Computed values

compound & symmetry & case & measured & method & remark & result \\
\hline
hcp Ni & P6$_{3}$/mmc, No. 194 & - & Ni (Fm-3m): longitudinal speed of sound 5700 m/s (293 K), transverse speed of sound 3 km/s (isotropic), Debye temperature 375 K (coarse-grained); Ni (fcc, Fm-3m): Poisson's ratio 0.3 & PBEsol & - & Poisson's ratio (Hill) 0.327; longitudinal wave velocity of the polycrystalline aggregate 6.067 km s⁻¹; transverse sound velocity v$_{t}$ of the polycrystalline aggregate 3.078 km s⁻¹; Debye temperature from elastic constants 470.6 K \\
TaSeS & - & freestanding sheet & - & PBE & doubtful & work function Φ 5.48 eV \\
Ca4NSbBr2 & I-4m2 & at 1 GPa & - & PBEsol & - & average volume per atom 25.3 Å^3/atom \\
ordered PbSe$_{0.6}$Te$_{0.4}$ & C2/m, No. 12 & +1% biaxial strain in the (001) plane & - & PBEsol & - & E$_{strained}$ − E$_{unstrained}$ 1.698 meV/atom; average in-plane stress (tensile positive) 0.905 GPa \\
ordered In$_{0.75}$Al$_{0.25}$P$_{0.75}$Sb$_{0.25}$ & Amm2, No. 38 & - & - & LDA & - & incompressibility 66 GPa \\
ordered Mg$_{0.5}$Zn$_{0.5}$O & R3m, No. 160 & - & - & LDA & - & average volume per atom 11.5 Å^3/atom \\
TaVO4 & I41md & - & - & PBEsol & - & magnetization M 0.33 μB/atom \\
SnSi$_{6}$C$_{7}$ & R3m, No. 160 & -1.5% uniaxial strain along [0001] & - & GFN1-xTB (tight binding) & - & direction-averaged hole mass m$_{h}$ (harmonic mean) 1.824 m_0 \\
InGaNSb & Cm, No. 8 & - & - & vdW-DF-cx & - & E$_{form}$ -0.06 eV/atom \\
ordered Hf$_{0.5}$Ti$_{0.5}$VO$_{4}$ & P2, No. 3 & - & - & PBE & - & minimum first-shell distance around V 1.907 Å; longest center-to-vertex distance in the V coordination polyhedron 1.987 Å \\
baddeleyite-type HfO$_{2}$ & - & - & - & PBEsol & - & m$_{e}$* 1.28 m_0 \\
Fe$_{3}$Sn & P6$_{3}$/mmc, No. 194 & no spin & - & PW91 & - & electronic DOS in a window of about ±0.2 eV centered on the Fermi energy 2.945 states/eV per atom \\
Ir5Sn7 & I4mm & -1.5% biaxial strain in the (001) plane & - & PET-OMAD-S (machine-learned potential) & - & E$_{strained}$ − E$_{unstrained}$ 8.401 meV/atom; average in-plane stress (tensile positive) -4.744 GPa \\
ordered Ga$_{0.5}$Al$_{0.5}$N & P3m1, No. 156 & - & - & LDA & - & average volume per atom 10.7 Å^3/atom \\
AgNaO & P4/mmm, No. 123 & - & - & PBEsol & - & E$_{form}$ -0.74 eV/atom \\
PdCuNiSn & Pmm2 & - & - & PET-OMat-S (machine-learned potential) & - & incompressibility 140 GPa \\
Ge3N4 & P31c & -0.8% biaxial strain in the (0001) plane & unstrained Ge3N4 (Fd-3m): highest zone-centre phonon 854 cm⁻¹ (polycrystal, Raman) & PBEsol & without LO-TO splitting & highest-frequency Γ mode without LO–TO splitting 884 cm^-1 \\
Pb2ZrTiO6 & Pmm2 & - & - & PBE & - & average volume per atom 14.3 Å^3/atom \\
rhombohedral YOF & R$\bar{3}$m, No. 166 & - & - & PBEsol & - & m$_{e}$* 1.32 m_0 \\
LaFe$_{4}$P$_{12}$ & Im$\bar{3}$, No. 204 & - & volume 14.13 Å³/atom (diffraction) & MS2 & - & average volume per atom 13.9 Å^3/atom \\
Sr$_{2}$SnTiO$_{6}$ & I4/m, No. 87 & - & - & PBE & - & theoretical lowest direct band-gap energy E$_{dir}$ 2.619 eV \\
GeCSi$_{6}$ & Pm, No. 6 & -4.5% biaxial strain in the (001) plane & - & SevenNet-l3i5 (machine-learned potential) & - & E$_{strained}$ − E$_{unstrained}$ 28.38 meV/atom; average in-plane stress (tensile positive) -5.394 GPa \\
Ti2N2O & Cmc21 & - & - & r²SCAN & without LO-TO splitting & highest-frequency Γ mode without LO–TO splitting 879 cm^-1 \\
Cu$_{7}$Al$_{2}$Ga$_{2}$ & P$\bar{6}$m2, No. 187 & - & - & MACE-MPA-0 (machine-learned potential) & - & Hill shear modulus 41.06 GPa; polycrystalline Young's modulus (Hill) 109.6 GPa; stiffness matrix element C11 190.3 GPa; stiffness matrix element C12 100.0 GPa; stiffness matrix element C13 48.78 GPa; stiffness matrix element C33 220.3 GPa \\